First-principles data

Compound & Symmetry & Case & Theory & Result & experimental value \\
\hline
C$_{8}$H$_{5}$ClN$_{2}$O$_{6}$ & P-1 & - & rVV10 & energy of formation -0.30 eV per atom & - \\
PtAlIn & P4/nmm & - & LAK & density of states within about 0.2 eV of the Fermi level 0.370 states/eV per atom & - \\
ordered Ga$_{0.5}$Al$_{0.5}$P$_{0.5}$Sb$_{0.5}$ & Pmc2$_{1}$ & - & PBEsol & calculated band gap 0.21 eV & - \\
RuRh$_{8}$ & I4/mmm & +1% (001) biaxial strain & r2SCAN & density of states within about 0.2 eV of the Fermi level 1.091 states/eV per atom; energy relative to the unstrained cell 3.821 meV/atom; mean in-plane stress, positive in tension 4.595 GPa & - \\
YPd & Pnma & - & PBEsol & elastic Debye temperature 240.6 K & - \\
Al8P5As3 & Pm & - & HISS & calculated band gap 2.36 eV & - \\
ordered Hf$_{0.5}$Ti$_{0.5}$Zr$_{2}$Si$_{2}$ & P4/m & +2% (001) biaxial strain & HSE03 & volume 18.4 Å³ per atom & - \\
C18H12CuS12 & P-1 & - & rVV10 & volume 12.6 Å³ per atom & volume = 12.90 Å³/atom (293 K, diffraction) \\